Simulation summary

1. intermetallic ZrWNi (space group Imma, #74), without spin polarization: DFT (PBE) volume 16.5 Å³/atom
2. tantalum phosphide TaP (space group Fm-3m, #225): MS2 volume 15.9 Å³/atom
3. TiCl4 (space group P2/c): PBE+D3(BJ) volume 24.8 Å³/atom; vs measured: TiCl4 (P21/c): volume = 29.62 Å³/atom (150 K, diffraction)
4. tantalum molybdenum nitride TaMo3N4 (space group P2/m, #10), under uniaxial strain of +2.25% in the [001] direction: r2SCAN meta-GGA calculated band gap 0.00 eV
5. SnGeSb2Te5 (space group Cm), -1% biaxial strain in the (010) plane: PET-OMat-S (machine-learned potential) energy relative to the unstrained cell 1.380 meV/atom, mean in-plane stress, positive in tension -0.636 GPa
6. KMg2Ga (space group F-43m): PET-MAD-S 1.6 (machine-learned potential) longitudinal speed of sound in a polycrystal 3.386 km/s, transverse speed of sound in a polycrystal 1.229 km/s, elastic Debye temperature 140.3 K
7. ordered Ge0.5Si0.5C (space group P6_3mc, #186), lattice parameters set to SnSiC2 values: DFT (PBE) elastic constant C33 268.0 GPa, elastic constant C44 114.4 GPa
8. cubic perovskite GeO3Pb, under uniaxial strain of -2% in the [001] direction: vdW-DF-cx energy relative to the unstrained cell 3.164 meV/atom, uniaxial stress, positive in tension -4.352 GPa
9. ordered CuIn0.5Ga0.5O2 (space group P2/m, #10), under uniaxial strain of -1% in the [100] direction: r2SCAN meta-GGA mean electron mass 0.50 m_e
10. magnesium indium arsenide MgIn2As2 (space group R-3m, #166): DFT (PBE) lowest optical phonon at the zone centre (negative if imaginary) 52.30 cm⁻¹
11. intermetallic Y4AgHg2In (space group R-3m, #166), shear strain of +1.12% between the [0001] and [11-20] directions: DFT (PBEsol) density of states within about 0.2 eV of the Fermi level 1.042 states/eV per atom, energy relative to the unstrained cell 0.246 meV/atom, shear stress 0.279 GPa
12. CaI2O2Sn (space group P4mm, #99), pressure: 2 GPa: DFT-LDA density of states within about 0.2 eV of the Fermi level 0.394 states/eV per atom